Simulation summary

crystal, space group, case, experiment, functional, result
Li4BeO3, P-1, -, -, PBE, calculated VBM–CBM gap 5.19 eV
PbHgO3, R3c, -, -, r2SCAN, average volume per atom 14.1 A^3/atom
Bi2O3, P42/nmc, -, -, PBE, total magnetic moment per atom 0.00 μB/atom
Hg3S2F2, I2_13, -, "density 8.64 g/cm³ (powder, pycnometry)", r2SCAN+rVV10, volumetric mass density 8.83 g/cc; energy relative to the most stable decomposition products -62 meV per atom; atomization energy per atom 2.37 eV atom⁻¹
TiNb2Ge2, P4/mbm, no spin, -, r2SCAN, calculated VBM–CBM gap 0.00 eV
CsLu3O5, C2/m, -, -, r2SCANh, total magnetic moment per atom 0.00 μB/atom
CsAgZrSe3, Cmcm, -, -, PBE, average volume per atom 29.0 A^3/atom
NaBaBi, Pnma, -, NaBaBi (P-62m): volume 36.16 Å³/atom (diffraction), PBE, average volume per atom 37.6 A^3/atom
LiZrSe2, P-3m1, -, -, r2SCAN+rVV10, enthalpy of formation -1.56 eV atom⁻¹
K2PtAs2, Cmcm, -, -, HSEsol, calculated min. direct gap 1.07 eV; volumetric mass density 5.12 g/cc; energy relative to the most stable decomposition products -30 meV per atom
BiTeBr, P3m1, -, "band gap 0.47 eV (295 K, indirect, absorption edge)", HSE06, calculated VBM–CBM gap 1.73 eV
K2CuMoF6, P-3m1, -, -, r2SCANh, calculated min. direct gap 2.86 eV; volumetric mass density 3.70 g/cc
Nb3Cl8, P3m1, -, "Nb3Cl8 (Nb3Cl8 type, P-3m1): formation enthalpy -1.52 eV/atom", r2SCAN+rVV10, enthalpy of formation -1.65 eV atom⁻¹
ScTiCu2, Fm-3m, -, -, r2SCAN, volumetric mass density 5.80 g/cc; atomization energy per atom 4.25 eV atom⁻¹; density of states at the Fermi level 0.611 per eV per atom
plumboselite (Pb3O2(SeO3)), Cmc2_1, -, -, DD-r2SCANH with spin-orbit coupling, calculated VBM–CBM gap 4.01 eV
KAgNiF6, F-43m, -, -, r2SCAN, total magnetic moment per atom 0.00 μB/atom
Ba3As2, P4/mbm, -, -, PBE, average volume per atom 36.3 A^3/atom
BaPdBi, Pnma, -, -, r2SCAN, total magnetic moment per atom 0.00 μB/atom
TaI2Br3, C2/m, -, -, r2SCAN+rVV10, calculated VBM–CBM gap 1.70 eV
AgZrCl7, P-1, -, -, r2SCAN+rVV10, enthalpy of formation -1.37 eV atom⁻¹
LaAlCO, P4/nmm, -, -, r2SCAN, total magnetic moment per atom 0.00 μB/atom
K5Na3O4, I-42m, -, -, HSE06, calculated min. direct gap 3.22 eV; volumetric mass density 2.42 g/cc
Ni2PdS6, P21/c, -, -, r2SCAN+rVV10, average volume per atom 17.5 A^3/atom
NaAgPb2F6, R3, -, -, r2SCAN, electronic part of the relative permittivity (εel) 3.22